3R-CuInO2, -1% uniaxial deformation along [0001] by PET-OMat-S+D3(BJ) (machine-learned potential) => energy relative to the unstrained cell 1.020 meV/atom, uniaxial stress, positive in tension -2.353 GPa
CdI2-type Se2Sn by HSE03 => calculated smallest direct gap 1.365 eV [experimental value: smallest direct gap 1.62 eV (optical measurement)]